DFT results

GFN1-xTB (tight binding) predicts that c-boron arsenide (ε$_{biax}$ = +0.8% in the (111) plane) has a calculated smallest direct gap of 3.352 eV. Experimentally, unstrained BAs (F-43m) has a smallest direct gap of 4.12 eV (298 K, ellipsometry).

RPBE predicts that AlCu (P$\bar{6}$m2) has an energy of formation of -0.14 eV per atom. Experiment gives AlCu (C2/m) a formation enthalpy of -9.8 kcal/mol (298 K).

vdW-DF-cx predicts that CuGaS2 (R-3m) has a hole mass (harmonic mean over directions) of 0.618 m_e. When CuGaS2 (phase not stated) is measured, the hole mass is 0.69 m_e (average).

PET-OMAD-S (machine-learned potential) predicts that YTlS2 (R-3m) (remark: without LO-TO splitting) has a top optical phonon of 265 cm⁻¹.

GGA-PBEsol gives nickeline (nickel arsenide) (uniaxial ε_[0001] = +1.5%, ε$_⊥$ = 0) a density of states within about 0.2 eV of the Fermi level of 0.547 states/eV per atom, a mean Fermi velocity of 5.845 10⁵ m/s, a Drude plasma energy (mean over directions) of 6.527 eV, a Drude plasma energy (in the basal plane) of 6.487 eV, a Drude plasma energy (along c) of 6.604 eV and a resistivity times mean free path, ρλ (mean over directions) of 8.235 10⁻¹⁶ Ω m².

GFN1-xTB (tight binding) predicts that beta-Sn (I41/amd) (at 1.5 GPa) has a volume of 21.9 Å³ per atom. As measured, Sn (I41/amd) at ambient pressure has a volume of 27.06 Å³/atom (298 K, diffraction).

PET-OMat-S (machine-learned potential) gives cuprite (cuprous oxide) (uniaxially strained by +0.5% along [001]) an energy relative to the unstrained cell of -0.030 meV/atom and a uniaxial stress, positive in tension of -0.127 GPa.

GGA-PBEsol gives gamma-VH2 (Fm-3m) (-1% biaxial strain in the (001) plane) a volume of 5.9 Å³ per atom. When unstrained VH2 (Fm-3m) is measured, the volume is 6.49 Å³/atom (diffraction).

GGA-PBEsol predicts that AlBN2 (R3m) has a bulk modulus of 253 GPa.

PBEsol+D3(BJ)+U predicts that ordered ZnS$_{0.5}$Te$_{0.5}$ (P$\bar{4}$m2) (ε$_{biax}$ = -1.5% in the (001) plane) has a calculated smallest direct gap of 1.078 eV.

GGA-PBEsol gives ZrVB$_2$ (P4/mmm) a volume of 11.9 Å³ per atom.

LDA (VWN) gives half-Heusler ScNiSb (at 2.5 gigapascals) a calculated band gap of 0.29 eV. In the lab, ScNiSb (F-43m) at ambient pressure shows a band gap of 0.38 eV (Arrhenius fit of resistivity).

GGA-PBEsol gives ZnO (F-43m) a mean electron mass of 0.12 electron masses. Measurements on ZnO (hexagonal (C6v), P63mc) find an electron mass of 0.28 m_e (single crystal).

PBEsol on HSE06 bands with spin–orbit coupling predicts that BN (boron nitride) (F$\bar{4}$3m) (uniaxially strained by +1.2% along [001]) (remark: doubtful) has an electron mobility at 300 K (along the stress) of 1386 cm²/(V s). Measurements on unstrained BN (F-43m) find an electron mobility of 825 cm²/(V s) (295 K, Hall mobility, Hall effect).

GGA-PBE gives bcc potassium (uniaxially strained by +2% along [110]) a density of states within about 0.2 eV of the Fermi level of 0.733 states/eV per atom and a mean Fermi velocity of 8.362 10⁵ m/s.

r2SCAN+rVV10 predicts that fcc rhodium has a volume of 13.7 Å³ per atom. As measured, it has a volume of 13.75 Å³/atom (diffraction).